Calculated properties

With HSE06, we obtain for trigonal NbO15Sr5V3 [P3m1] a formation energy per atom of -2.9 eV/atom. With HSE06, we obtain for InYGa [P-62m] (remark: doubtful: it includes the strain energy of another functional's geometry) a formation energy per atom of -0.6 eV/atom. Calculations on Ag2SeO4 [Fddd] with HSE06 yield a formation energy per atom of -0.5 eV/atom. Measurements on Ag2SeO4 (Fddd) find a formation enthalpy of -420.5 kJ/mol (compiled standard enthalpy of formation). With r²SCAN, we obtain for Sc5CoAg4 [P4/mmm] a formation energy per atom of -0.3 eV/atom. With r²SCAN+D3(BJ), we obtain for an isolated sheet of monoclinic S10Sn4Zr [C2/m] (1-layer) a formation energy per atom of -0.8 eV/atom. With r²SCAN, we obtain for orthorhombic Ca2Cu3O5 [Cmmm] a formation energy per atom of -1.7 eV/atom. Calculations on an isolated sheet of monoclinic Nb2PtSe6 [C2/m] (1-layer) with r²SCAN+rVV10+SOC (remark: doubtful: it includes the strain energy of another functional's geometry) yield a formation energy per atom of -0.7 eV/atom. With r²SCAN+D3(BJ)-ATM, we obtain for monoclinic In2SSb2Te5 [Cm] a formation energy per atom of -0.3 eV/atom. Calculations on tetragonal lead diselenide (PbSe2) [I4/mcm] with r²SCAN yield a formation energy per atom of -0.4 eV/atom. With r²SCAN, we obtain for monoclinic Co3CuNi [Cm] a formation energy per atom of 0.1 eV/atom. Calculations on rhombohedral BaBi2Li4 [R-3m] with PBEsol yield a formation energy per atom of -0.7 eV/atom. With r²SCAN, we obtain for Pd3AuCu2Sn8 [Pm] a formation energy per atom of -0.2 eV/atom. Calculations on tetragonal AsSiTe2Ti2 [P-4m2] with LDA yield a formation energy per atom of -0.7 eV/atom. Calculations on rhombohedral Al3Ga4P3Sb4 [R3m] with LDA (remark: doubtful: it includes the strain energy of another functional's geometry) yield a formation energy per atom of -0.2 eV/atom. With rev-vdW-DF2, we obtain for triclinic BrCClY2 [P1] a formation energy per atom of -1.6 eV/atom. Calculations on Na2CdSiSe4 [I-42m] with AM05 yield a formation energy per atom of -0.8 eV/atom. Calculations on Y2AlN3 [C2/m] with MACE-MPA-0 (machine-learned potential) yield a formation energy per atom of -1.4 eV/atom. Calculations on rhombohedral BiLiO6Sc2 [R3] with optB86b-vdW (remark: doubtful: it includes the strain energy of another functional's geometry) yield a formation energy per atom of -2.5 eV/atom. With r²SCAN, we obtain for orthorhombic SSeSn [Pmc21] (remark: doubtful: it includes the strain energy of another functional's geometry) a formation energy per atom of -0.5 eV/atom. With PBEsol, we obtain for Zn4Cd6SeSTe8 [P1] a formation energy per atom of -0.4 eV/atom. With PET-OMAD-S (machine-learned potential), we obtain for MgCd2ZnTe2S2 [Cmm2] a formation energy per atom of -0.6 eV/atom. With rSCAN, we obtain for monoclinic S2SeTe3Zn6 [Cm] (remark: doubtful: it includes the strain energy of another functional's geometry) a formation energy per atom of -0.7 eV/atom. Calculations on Pt5B2 [C2/c] with GAM (remark: doubtful: it includes the strain energy of another functional's geometry) yield a formation energy per atom of -0.2 eV/atom. With r²SCAN+SOC, we obtain for Ag2In [Cmcm] (remark: doubtful: it includes the strain energy of another functional's geometry) a formation energy per atom of -0.1 eV/atom.